First-principles data

PBE+U predicts that Cs4CuMnF8 (I4/mcm, No. 140) has a heat of formation of -2.76 eV/atom.

PET-OMat-S (machine-learned potential) predicts that Pt2S2SeTe (Cm, No. 8) (uniaxial [100] strain of -3%, laterally clamped) (remark: doubtful: it relaxed to a cell whose proportions differ from the given one's by over 8%) has an E(ε) − E(0) of 2.614 meV atom⁻¹ and a stress along the uniaxial loading direction (positive for tension) of -1.315 GPa.

Experiment gives PtZr (Pm-3m) a volume of 18.13 Å³/atom (diffraction). GGA-PBE gives B2 PtZr an average volume per atom of 18.9 Å^3/atom.

HSE gives Ge2BiSbTe5 (P1, No. 1) (ordered, space group P1, 56% unlike pairs) (remark: doubtful: it includes the strain energy of another functional's geometry) a total energy with respect to the Cm-ordered phase of -2.418 meV atom⁻¹.

r²SCAN gives ThTi2O6 (C2/c) (+0.5% uniaxial strain along [010]) a maximum first-shell bond length around titanium of 2.024 Å and an avg. transverse strain εT of -0.170 %.

DFT-LDA predicts that Mn2ZrSnO6 (R3) has an average volume per atom of 11.4 Å^3/atom.

Measurements on YCu5 (P6/mmm) find a volume of 14.81 Å³/atom (diffraction). PET-OMat-S (machine-learned potential) predicts that CaCu5-type YCu5 has an average volume per atom of 14.9 Å^3/atom.

RPBE predicts that B2 CaPd has a DOS within ~0.2 eV of EF of 0.396 states/eV per atom.

When Fe (Fm-3m) is measured, the volume is 11.58 Å³/atom (diffraction). LAK predicts that iron (Fm-3m, No. 225) (remark: doubtful) has an average volume per atom of 10.4 Å^3/atom.

AM05 predicts that LuAu2 (I4/mmm) has a computed bandgap energy of 0.00 eV.

PET-OMat-S (machine-learned potential) gives thorium diantimonide (P4/nmm, No. 129) (+1.5% (110) biaxial strain, out-of-plane dimension fixed) (remark: without LO-TO splitting) a highest-frequency Γ mode without LO–TO splitting of 132 cm^-1.

GGA-PBE predicts that NiAs-type iron(II) oxide (+1.5% axial strain in the [11-20] direction) has a computed bandgap energy of 0.00 eV.

GGA-PBEsol gives CuAuRe2O8 (I-4, No. 82) an average electron effective mass of 0.95 m_e.

GGA-PBEsol predicts that In3Au (Fm-3m, No. 225) (fixed In3Ga cell) (remark: doubtful) has a ⟨vF⟩ of 10.96 10⁵ m/s.

MACE-MPA-0 (machine-learned potential) predicts that MoSeTe (P-3m1, No. 164) (remark: doubtful: it includes the strain energy of another functional's geometry) has an E − E(P-6m2 order, 0% unlike pairs) of 2.611 meV atom⁻¹.

DFT-LDA gives 2H-chromium diselenide (+2% biaxial strain parallel to (0001)) an E(ε) − E(0) of 9.672 meV atom⁻¹ and an average in-plane stress (σxx + σyy)/2 (tensile > 0) of 4.233 GPa.